Simulation summary

A (100) film of ZrO2 (about 9 Å thick, with Hf for the outermost Zr) was studied in HSE06@PBE, where its E_vac − E_VBM equals 6.34 eV. Within HSE06@PBE, the (11-20) surface of Ag2ClBr (space group R-3m) (4.1 Å film) is found to have an E_vac − E_VBM of 7.57 eV. The (100) surface plane of In5As3Sb2 (space group No. 119) (d_slab = 8.9 Å) was studied in GGA-PBEsol, where its E_vac − E_VBM equals 4.63 eV. Within GGA-PBE, the (10-10) surface plane of wurtzite SiGe (10.1 Å layer with hydrogen surface passivation) is found to have an E_vac − E_VBM of 4.40 eV. The (11-20) surface plane of GeSi5 (space group No. 156) (5.9 Å layer with hydrogen surface passivation) was studied in HSE06@PBE, where its E_vac − E_VBM equals 5.24 eV. A free-standing 2D crystal of WMoS4 (space group No. 6) (number of layers: 2) was studied in DFT-LDA (remark: doubtful), where its E_vac − E_VBM equals 5.59 eV. Within GGA-PBEsol, the (11-20) surface plane of CdZn3O4 (space group No. 156) (d_slab = 8.2 Å) is found to have an E_vac − E_VBM of 5.89 eV. Within DFT-LDA, a sheet of alpha-SnO (space group P4/nmm) (1 layer) is found to have an E_vac − E_VBM of 5.43 eV. Measurements on SnO (P4/nmm) find an ionisation energy of 4.65 eV (film, p-type, measured in air, photoelectron spectroscopy in air). Within PW91, the (11-20) surface of InGaAsSb (space group P3m1) (4.4 Å film) is found to have an E_vac − E_VBM of 5.08 eV. Within GGA-PBE, the (100) surface of Sr2Ca2SiGe (space group Pmn21) (7.4 Å film) is found to have an E_vac − E_VBM of 2.97 eV. A free-standing 2D crystal of SnPtSe2S2 was studied in TPSS, where its E_vac − E_VBM equals 5.50 eV. The V_S (q = 0) defect (3-fold site) in a sheet of Sb4S3Te3 (simulation box of 20 atoms) was studied in r2SCAN+D3(BJ), where its E_vac − E_VBM equals 4.93 eV. Within HSE03, the (11-20) surface plane of HfSiC2 (space group No. 156) (d_slab = 6.7 Å) is found to have an E_vac − E_VBM of 4.09 eV. The (11-20) surface plane of HgGeSb2 (space group No. 160) (d_slab = 4.5 Å) was studied in GGA-PBEsol, where its E_vac − E_VBM equals 4.84 eV. The (100) surface plane of Ga3AsSb2 (space group No. 44) (d_slab = 6.4 Å) was studied in HSE06 hybrid DFT, where its E_vac − E_VBM equals 5.12 eV. A sheet of TiS2 (space group P63/mmc) (2 layers) was studied in rev-vdW-DF2, where its E_vac − E_VBM equals 6.69 eV. The (111) surface plane of carbon (C) (space group No. 227) (6.2 Å layer with hydrogen surface passivation) was studied in r2SCAN meta-GGA, where its E_vac − E_VBM equals 3.91 eV. A (0001) surface slab of silicon(IV) oxide (SiO2) (approx. thickness 7 Å, Se instead of the outermost O) was studied in GGA-PBEsol, where its E_vac − E_VBM equals 6.46 eV. Within vdW-DF, the (11-20) surface plane of NaInSe2 (space group No. 166) (d_slab = 4.0 Å) is found to have an E_vac − E_VBM of 5.66 eV. The (10-10) surface of wurtzite CdS (space group P63mc) (7.2 Å film) was studied in GGA-PBE, where its E_vac − E_VBM equals 5.91 eV. Experiment gives CdS (P63mc) an ionisation energy of 7.26 eV (photoemission). Within vdW-DF-C09, a free-standing 2D crystal of α-germanium(II) sulfide (1 ML) (remark: doubtful: it relaxed to a cell whose proportions differ from the given one's by over 8%) is found to have an E_vac − E_VBM of 4.78 eV. Experiment gives GeS (orthorhombic (GeS-type, Pnma)) an ionisation energy of 5.7 eV (photoemission). The (11-20) surface plane of AlInO3 (space group No. 161) (d_slab = 5.2 Å) was studied in DFT-LDA, where its E_vac − E_VBM equals 6.78 eV. Within HSE06@PBE, the (0001) surface plane of β-trigermanium tetranitride (space group No. 176) (d_slab = 6.2 Å) is found to have an E_vac − E_VBM of 7.05 eV. Within r2SCAN+D4, the (010) surface of Li3Al2GaO6 (space group C2/m) (12.8 Å film) is found to have an E_vac − E_VBM of 6.22 eV. Within GGA-PBEsol, the (11-20) surface plane of InGaNAs (space group No. 156) (d_slab = 7.5 Å) is found to have an E_vac − E_VBM of 5.11 eV. The (11-20) surface plane of Hg2ZnS2Se (space group No. 156) (d_slab = 4.2 Å) was studied in HSE06 hybrid DFT, where its E_vac − E_VBM equals 6.33 eV. A free-standing 2D crystal of berndtite (stannic sulfide) (space group No. 164) (number of layers: 2) was studied in r2SCAN+rVV10, where its E_vac − E_VBM equals 7.05 eV. Measurements on SnS2 (P-3m1) find an ionisation energy of 6.44 eV (single crystal, 300 K, slight surface contamination, possible band bending, XPS). Within PBE+D3, the (11-20) surface plane of GaAl2Sb3 (space group No. 156) (d_slab = 4.4 Å) is found to have an E_vac − E_VBM of 5.03 eV. The (100) surface plane of hafnium titanate (HfTiO4) (space group No. 51) (d_slab = 3.9 Å) was studied in WC, where its E_vac − E_VBM equals 7.17 eV. Within GGA-PBE, the (0001) surface of Sn (space group P63/mmc) (7.7 Å film, hydrogen-capped) is found to have an E_vac − E_VBM of 4.73 eV. Within GGA-PBEsol, the (111) surface of Cu2O (space group Pn-3m) (9.8 Å film) is found to have an E_vac − E_VBM of 4.86 eV. When it is measured, the ionisation energy is 5.62 eV (cuprite, simple cubic, (111) face, 300 K, photoemission with 6 eV laser light). Within WC, the (110) surface of InGa2P3 (space group Cmc21) (7.7 Å film) is found to have an E_vac − E_VBM of 5.55 eV.